{"formula": "LiKRbP", "sg": "P63mc, no. 186", "xc": "rVV10", "remark": "doubtful: it relaxed to a cell whose proportions differ from the given one's by over 8%", "mean atomic volume [Å^3/atom]": 30.3}
{"formula": "InBa2PO6", "sg": "Fm-3m, no. 225", "case": "biaxial ε∥ = +0.75%, (001) plane", "xc": "DFT (PBEsol)", "mean atomic volume [Å^3/atom]": 12.3}
{"formula": "T′-CuLa2O4", "case": "biaxial ε∥ = -2.25%, (100) plane", "observed": "unstrained CuLa2O4 (Cmce): volume 13.63 Å³/atom (diffraction)", "xc": "AM05", "mean atomic volume [Å^3/atom]": 13.8}
{"formula": "NbSi4C5", "sg": "Imm2, no. 44", "xc": "PET-OMAD-S (machine-learned potential)", "mean atomic volume [Å^3/atom]": 11.1}
{"formula": "ordered ZnSe0.25Te0.75", "sg": "R3m, no. 160", "xc": "DFT (r2SCAN)", "mean atomic volume [Å^3/atom]": 27.1}
{"formula": "LaIn2O4I", "sg": "P4/mmm", "xc": "DFT (r2SCAN)", "mean atomic volume [Å^3/atom]": 18.5}
{"formula": "Ga2Zr", "sg": "P6/mmm, no. 191", "observed": "Ga2Zr (Cmmm): volume 17.69 Å³/atom (diffraction)", "xc": "CHGNet 0.3.0 (machine-learned potential)", "remark": "doubtful: it relaxed to a cell whose proportions differ from the given one's by over 8%", "mean atomic volume [Å^3/atom]": 18.1}
{"formula": "ordered Cd0.5Zn0.5S", "sg": "P-4m2, no. 115", "case": "P = 1 GPa", "xc": "rVV10+U", "mean atomic volume [Å^3/atom]": 22.5}
{"formula": "In2AuSc3", "sg": "P4/mmm, no. 123", "xc": "PET-OMat-S (machine-learned potential)", "mean atomic volume [Å^3/atom]": 21.8}
{"formula": "cubic TaKO3", "observed": "volume 12.69 Å³/atom (298 K, diffraction)", "xc": "rVV10", "mean atomic volume [Å^3/atom]": 13.0}
{"formula": "Ga4SrSe7", "sg": "C2/c, no. 15", "xc": "DFT (r2SCAN)", "mean atomic volume [Å^3/atom]": 28.3}
{"formula": "AgAlGeO4", "sg": "I-4", "xc": "PET-OMAD-S (machine-learned potential)", "mean atomic volume [Å^3/atom]": 14.2}
{"formula": "CuAl2Mo", "sg": "P4/mmm, no. 123", "xc": "EAM (force field)", "remark": "doubtful: it relaxed to a cell whose proportions differ from the given one's by over 8%", "mean atomic volume [Å^3/atom]": 16.0}
{"formula": "B2Al2NP3", "sg": "C2", "xc": "HISS", "mean atomic volume [Å^3/atom]": 13.1}
{"formula": "NbSi4C2Ge3", "sg": "Imm2, no. 44", "xc": "GFN1-xTB (tight binding)", "mean atomic volume [Å^3/atom]": 17.5}
{"formula": "A15 Ta3Au", "sg": "Pm-3n", "case": "+0.5% biaxial strain in the (001) plane", "observed": "unstrained Ta3Au (Pm-3n): volume 17.78 Å³/atom (diffraction)", "xc": "DFT (PBEsol)", "mean atomic volume [Å^3/atom]": 17.5}
{"formula": "MoCdN2", "sg": "P63/mmc, no. 194", "xc": "DFT (PBEsol)", "mean atomic volume [Å^3/atom]": 11.1}
{"formula": "ordered PbGe0.5Sn0.5", "sg": "R-3m, no. 166", "xc": "PET-OMAD-S (machine-learned potential)", "mean atomic volume [Å^3/atom]": 34.8}
{"formula": "IrTa2", "sg": "I4/mmm, no. 139", "xc": "optPBE-vdW", "mean atomic volume [Å^3/atom]": 17.2}
{"formula": "AlAs", "observed": "volume 22.67 Å³/atom (diffraction)", "xc": "GFN1-xTB (tight binding)", "mean atomic volume [Å^3/atom]": 21.7}
{"formula": "Ba2SeH2", "sg": "I4/mmm, no. 139", "xc": "DFT (r2SCAN)", "mean atomic volume [Å^3/atom]": 24.3}
{"formula": "ordered Cs0.5K1.5Te", "sg": "P-4m2, no. 115", "xc": "DFT (r2SCAN)", "mean atomic volume [Å^3/atom]": 49.6}
{"formula": "HgZnSi2Bi4", "sg": "I-4", "xc": "SevenNet-l3i5 (machine-learned potential)", "mean atomic volume [Å^3/atom]": 34.0}
{"formula": "CuSe", "sg": "C2/m, no. 12", "observed": "CuSe (P63/mmc): volume 19.31 Å³/atom (diffraction)", "xc": "optB88-vdW", "mean atomic volume [Å^3/atom]": 18.8}
{"formula": "AlGa2BP4", "sg": "P3m1, no. 156", "case": "biaxial ε∥ = +1.5%, (10-10) plane", "xc": "PET-MAD-S 1.6 (machine-learned potential)", "mean atomic volume [Å^3/atom]": 18.6}
{"formula": "NiCo2Ge2", "sg": "R3m, no. 160", "xc": "DFT (PBEsol)", "mean atomic volume [Å^3/atom]": 11.7}
{"formula": "AgCsBr2", "sg": "P4/nmm, no. 129", "observed": "AgCsBr2 (Cmcm): volume 33.86 Å³/atom (diffraction)", "xc": "DFT (PBEsol)", "mean atomic volume [Å^3/atom]": 34.1}
{"formula": "KHS", "sg": "P21/m, no. 11", "case": "biaxial ε∥ = +1.2%, (001) plane", "xc": "BEEF-vdW", "mean atomic volume [Å^3/atom]": 25.3}
{"formula": "HfTe", "sg": "P-6m2, no. 187", "xc": "DFT (PBEsol)", "mean atomic volume [Å^3/atom]": 22.7}
{"formula": "InPd3", "sg": "Immm, no. 71", "xc": "r2SCAN+rVV10", "mean atomic volume [Å^3/atom]": 15.8}
{"formula": "CoPt", "sg": "P4/nmm", "observed": "CoPt (P4/mmm): volume 13.34 Å³/atom (diffraction)", "xc": "DFT (r2SCAN)", "mean atomic volume [Å^3/atom]": 13.2}
{"formula": "Mg2BaO3", "sg": "Immm, no. 71", "xc": "rigid-ion Morse (force field)", "mean atomic volume [Å^3/atom]": 13.3}